{"compound": "P4Te3", "space_group": "R-3m, No. 166", "system": "at 1.5 GPa", "method": "r2SCAN+D3(BJ)", "lowest Γ-point phonon frequency excluding acoustic modes (imaginary reported as negative) [cm⁻¹]": 61.49}
{"compound": "As2In4PSb", "space_group": "P-42m, No. 111", "method": "DFT-PBEsol", "K_0 [GPa]": 54}
{"compound": "BeCd2Te5Zn2", "space_group": "R3m, No. 160", "method": "DFT-PBEsol", "K_0 [GPa]": 47}
{"compound": "Al6As3GaP4", "space_group": "R3m, No. 160", "system": "-1% biaxial strain in the (11-20) plane", "method": "PET-OMat-S (machine-learned potential)", "volume per atom [Å3/atom]": 21.7}
{"compound": "Pt2Cu3", "space_group": "C2/m", "method": "AM05", "calculated bandgap [eV]": 0.00}
{"compound": "Rb2LiAgThO4", "space_group": "Cm", "method": "SG4", "calculated bandgap [eV]": 2.42}
{"compound": "Sc2InAlC", "space_group": "P4/mmm", "method": "PET-OMAD-S (machine-learned potential)", "volume per atom [Å3/atom]": 16.7}
{"compound": "IrSi2Y2", "space_group": "P4/mbm, No. 127", "method": "DFT-HSE06", "electronic density of states near the Fermi level (within about 0.2 eV) [states/eV per atom]": 0.397}
{"compound": "Rb2PdH6", "space_group": "Fm-3m", "method": "DFT-PBEsol", "C44 [GPa]": 7.38, "Hill-averaged Poisson ratio": 0.290, "v_L (polycrystal) [km s⁻¹]": 2.819, "transverse acoustic velocity v_T in polycrystalline form [km s⁻¹]": 1.532, "elastic Debye temperature θ_D [K]": 198.8}
{"compound": "rock-salt strontium oxide", "system": "at 12 GPa", "method": "GW (G0W0 from LDA)", "calculated bandgap [eV]": 5.28, "observed": "SrO (Fm-3m) at ambient pressure: band gap = 5.7 eV"}
{"compound": "HfSn2S3Se3", "space_group": "R3", "system": "on the lattice of TiSn2S3Se3", "method": "HSE06+D3(BJ)", "calculated smallest valence-to-conduction band gap at the same k-point [eV]": 1.587}
{"compound": "AlAsB2P2", "space_group": "Imm2, No. 44", "system": "at 5 GPa", "method": "DFT-PBEsol", "lowest Γ-point phonon frequency excluding acoustic modes (imaginary reported as negative) [cm⁻¹]": 97.11}
{"compound": "GeS3Sb", "space_group": "R-3, No. 148", "system": "on the lattice of GeSbSe3", "method": "DFT (LDA)", "remark": "without LO-TO splitting", "highest Γ-point phonon frequency [cm⁻¹]": 363}
{"compound": "Cu2In4PSbSe4", "space_group": "C222, No. 21", "method": "DFT-r2SCAN", "remark": "without LO-TO splitting", "highest Γ-point phonon frequency [cm⁻¹]": 308}
{"compound": "CaGa2Pd2Sr", "space_group": "P-3m1, No. 164", "system": "on the lattice of SrCaAu2Ga2", "method": "DFT-PBEsol", "lowest Γ-point phonon frequency excluding acoustic modes (imaginary reported as negative) [cm⁻¹]": 58.37}
{"compound": "CaIn2O4", "space_group": "Cmcm", "system": "+1.5% biaxial strain in the (100) plane", "method": "r2SCAN+D4", "volume per atom [Å3/atom]": 12.8}
{"compound": "AgBr6CaLiPb", "space_group": "R3, No. 146", "method": "DFT-PBEsol", "elastic Debye temperature θ_D [K]": 135.7}
{"compound": "HfMnNiTi", "space_group": "P4mm, No. 99", "method": "DFT-PBEsol", "electronic density of states near the Fermi level (within about 0.2 eV) [states/eV per atom]": 0.752, "Fermi velocity averaged over the Fermi surface [10⁵ m/s]": 3.254}
{"compound": "Au8NbTa", "space_group": "Cmmm, No. 65", "method": "SevenNet-0 (machine-learned potential)", "remark": "doubtful: it relaxed to a cell whose proportions differ from the given one's by over 8%", "volume per atom [Å3/atom]": 18.2}
{"compound": "Si2GeP4", "space_group": "Imma", "method": "v2-sregTM", "electronic density of states near the Fermi level (within about 0.4 eV) [states/eV per atom]": 0.381}
{"compound": "BiCsF6Rb2", "space_group": "R3, No. 146", "method": "DFT-r2SCAN", "static relative permittivity": 6.5}
{"compound": "InIrMgZr", "space_group": "F-43m, No. 216", "method": "CAM-B3LYP", "calculated bandgap [eV]": 3.33}
{"compound": "zinc-blende BeSe", "space_group": "F-43m", "system": "+4.5% shear strain between [001] and [110]", "method": "DFT (LDA)", "calculated smallest valence-to-conduction band gap at the same k-point [eV]": 3.764, "observed": "unstrained BeSe (zincblende, F-43m): smallest direct gap = 5.5 eV (direct gap at zone centre)"}
{"compound": "O5Rb2SSe", "space_group": "P1, No. 1", "method": "DFT-r2SCAN", "remark": "doubtful: two programs disagree under PBEsol", "m_e* [m0]": 3.94}